With PBEsol, we obtain for GeSiC2 (R3m) (+1% uniaxial strain along [0001]) an elastic strain energy of 1.577 meV/atom and a uniaxial stress (tension positive) of 4.426 GPa.

Calculations on SnRh3 (P63/mmc, #194) with rSCAN yield an average DOS within approximately ±0.2 eV of the Fermi level of 0.798 states/eV per atom.

With HSE06, we obtain for YTe (P4/nmm, #129) a calculated VBM–CBM gap of 0.0 eV. When YTe (Fm-3m) is measured, the band gap is 0 eV (a metal, no gap).

Calculations on Sc2Sr2O5 (P4/mmm, #123) with r2SCAN (remark: without LO-TO splitting) yield a highest phonon wavenumber at q = 0 (without LO–TO splitting) of 778 cm⁻¹.

With PBEsol, we obtain for CuAl3P2Se2 (P-4m2) (+1% biaxial strain in the (001) plane) a cell volume per atom of 21 Å³ per atom.

Calculations on Sc2S3 (C2/c) with r2SCAN (remark: without LO-TO splitting) yield a highest phonon wavenumber at q = 0 (without LO–TO splitting) of 360 cm⁻¹.

Calculations on NiGaLa2B2N2 (P-4m2, #115) with SevenNet-0 (machine-learned potential) yield a min. optical phonon freq. at Γ (imag. as negative) of 93.09 cm⁻¹.

With PBEsol, we obtain for Zn2NiAg (P4/mmm, #123) (at the lattice parameters of RhNiZn2) a min. optical phonon freq. at Γ (imag. as negative) of 56.79 cm⁻¹.

With r2SCAN, we obtain for WLuO4 (Cmmm, #65) a min. optical phonon freq. at Γ (imag. as negative) of 52.96 cm⁻¹.

Calculations on NiO (R-3m) with MS0 yield a magnetization M of 0.0 μB/atom.

With PBEsol, we obtain for AlZn3Pt4 (I4/mmm, #139) a cell volume per atom of 14 Å³ per atom.

Calculations on AlNb2 (P63/mmc, #194) with AM05 yield an average DOS within approximately ±0.2 eV of the Fermi level of 0.753 states/eV per atom.

With HSE06+D3(BJ), we obtain for 2H-WSe2 (P63/mmc) (+1.8% shear strain between [11-20] and [0001]) a calculated min. direct gap of 1.940 eV. Measurements on unstrained WSe2 (2H, P63/mmc) find a smallest direct gap of 1.73 eV.

Calculations on wurtzite AlSb (P63mc) with PET-OMAD-S (machine-learned potential) yield an average κ_L at room temperature of 29.89 W/(m K), a κ_L perpendicular to c at room temperature of 29.36 W/(m K), a c-axis κ_lat at room temperature of 30.95 W/(m K) and a direction-averaged lattice contribution to the thermal conductivity at room temperature with every element isotopically pure of 30.41 W/(m K). In the lab, AlSb (F-43m) shows a thermal conductivity of 56 W/(m K) (300 K). In the lab, AlSb (cubic, F-43m) shows a thermal conductivity of 0.57 W/(cm K) (300 K). In the lab, AlSb (sphalerite, F-43m) shows a thermal conductivity of 60 W/(m K) (300 K).

With PBEsol, we obtain for Pd3CuW2 (Pmm2, #25) a formation energy of 0.0 eV per atom.

With HISS, we obtain for Ti3VC2Si2 (Pmm2, #25) a cell volume per atom of 13 Å³ per atom.

Calculations on CaPt2P4 (I4/mmm) with vdW-DF3-opt1 yield a cell volume per atom of 19 Å³ per atom.

Calculations on CsAgMgTe2 (I-4m2) (+1.5% uniaxial strain along [100]) with PBEsol+D3(BJ)-ATM yield an elastic strain energy of 1.027 meV/atom and a uniaxial stress (tension positive) of 0.729 GPa.

Calculations on ordered Ga0.5Al0.5Se (P-6m2, #187) (at the lattice parameters of GaAlTe2) with HSE06+D3 (remark: without LO-TO splitting) yield a highest phonon wavenumber at q = 0 (without LO–TO splitting) of 426 cm⁻¹.

With HSE06, we obtain for Al2InScN4 (R-3m, #166) (at a pressure of 10 GPa) a calculated min. direct gap of 3.634 eV.

Calculations on cubic NbBaO3 with r2SCAN yield a cell volume per atom of 14 Å³ per atom. When it is measured, the volume is 13.18 Å³/atom (diffraction).

Calculations on Cu2BaGeS3Se (P1, #1) ((100) plane strained biaxially by +2%, remaining dimensions unchanged) with PBEsol yield a min. optical phonon freq. at Γ (imag. as negative) of 31.97 cm⁻¹.

With CHGNet 0.3.0 (machine-learned potential), we obtain for Zn4CdSe4Te (R3m, #160) (at a pressure of 1 GPa) a min. optical phonon freq. at Γ (imag. as negative) of 18.68 cm⁻¹.

With revTPSS, we obtain for Ta2Se (P4/nmm, #129) an average DOS within approximately ±0.2 eV of the Fermi level of 0.664 states/eV per atom.

Calculations on awaruite (FeNi3) with PET-OMat-S (machine-learned potential) yield a cell volume per atom of 11 Å³ per atom. Measurements on FeNi3 (Pm-3m) find a volume of 11.14 Å³/atom (diffraction).

With PBEsol, we obtain for PbCaC4N4S4 (C2, #5) a cell volume per atom of 18 Å³ per atom.

With vdW-DF3-opt1, we obtain for Ga4S4TeSe (Imm2, #44) a formation energy of -0.7 eV per atom.

Calculations on Pt2CuAl6 (P-3m1) with PBEsol (remark: without LO-TO splitting) yield a highest phonon wavenumber at q = 0 (without LO–TO splitting) of 301 cm⁻¹.

Calculations on InAl2S3 (C2/m) with PET-OMat-S+D3(BJ) (machine-learned potential) yield a cell volume per atom of 23 Å³ per atom.

With PET-OMat-S (machine-learned potential), we obtain for NiRu3Mo2 (P3m1, #156) a B_0 of 249 GPa.

With rev-vdW-DF2, we obtain for SnRh2Cr (I4/mmm, #139) a cell volume per atom of 15 Å³ per atom.

With PBEsol, we obtain for GaIn2K3O6 (C2/m, #12) a conduction-band effective mass of 0.30 m₀.